With PBE+D3(BJ), we obtain for ordered Zr0.5Ti0.5SnTe4 (space group P2/m, #10) (-0.8% (100) biaxial strain) a unit-cell edge length a of 7.343 Å, a length of lattice vector b of 3.829 Å, a cell parameter along the c axis of 12.40 Å, a ρ of 6.661 g/cm^3, a mean nearest-neighbour distance of 2.840 Å and a shortest Ti–neighbor distance in the first coordination shell of 2.745 Å.
Calculations on TaWGa6 (space group C2/m, #12) with SevenNet-l3i5 (machine-learned potential) yield a frequency of the lowest Γ-point optical mode (negative values denote imaginary frequencies) of 50.83 1/cm.
Calculations on Ca2SrIrO6 (space group Fm-3m, #225) with MACE-MPA-0 (machine-learned potential) yield a frequency of the lowest Γ-point optical mode (negative values denote imaginary frequencies) of -233.8 1/cm.
Calculations on ordered MoS1.5Te0.5 (space group P3m1, #156) with rev-vdW-DF2 yield an E_form of -0.8 eV atom⁻¹.
In experiments on SiC (P63mc), the formation enthalpy is -65.2 kJ/mol (6H, 298 K). Calculations on 6H-silicon carbide with DFT-PBE (remark: doubtful: it includes the strain energy of another functional's geometry) yield an E_form of -0.3 eV atom⁻¹.
Calculations on PdCo3 (space group R-3m, #166) ((0001)-plane biaxial strain: -2.25%, cell clamped out of plane) with WC yield a near-Fermi-level density of states (DOS, window half-width ≈ 0.2 eV) of 1.102 states/eV per atom, a ⟨vF⟩ of 3.023 10⁵ m/s, a spin polarization near the Fermi level of -69.66 % and a highest spin moment of any atom of 1.771 μ_B.
Calculations on YScTa2O8 (space group I-4) with MACE-MPA-0 (machine-learned potential) yield a frequency of the lowest Γ-point optical mode (negative values denote imaginary frequencies) of 58.84 1/cm.
With DFT-PBEsol, we obtain for Y2InGaO6 (space group P-6m2) (+1% biaxial strain in the (10-10) plane, other dimensions held) a mean nearest-neighbour distance of 2.071 Å, a shortest In–neighbor distance in the first coordination shell of 2.083 Å and a longest In bond length in the first coordination shell of 2.145 Å.
Calculations on YSc2InN4 (space group P2/m) (+3.6% biaxial strain in the (001) plane, other dimensions held) with DFT (r2SCAN) yield a mh* (harmonic average over directions) of 0.420 m_0, a strain energy of 43.85 meV/atom and a ⟨σ∥⟩ (tension positive) of 14.72 GPa.
Calculations on Sn2BiTaO6 (space group Amm2) with MACE-MPA-0 (machine-learned potential) yield an E_form of -1.9 eV atom⁻¹.
Experimentally, unstrained ZnTe (zinc blende, F-43m) has a highest zone-centre phonon of 177 cm⁻¹ (single crystal, 300 K, off-resonance Raman). With DFT-PBE, we obtain for zinc telluride (space group F-43m, #216) ([110] axis strained uniaxially by -1.5%) (remark: without LO-TO splitting) an ω_max(Γ) of 171 1/cm.
With PBEsol+D3(BJ), we obtain for a 2D sheet of silicon phosphide (using the GeP cell parameters) an ionization energy of 5.7 eV.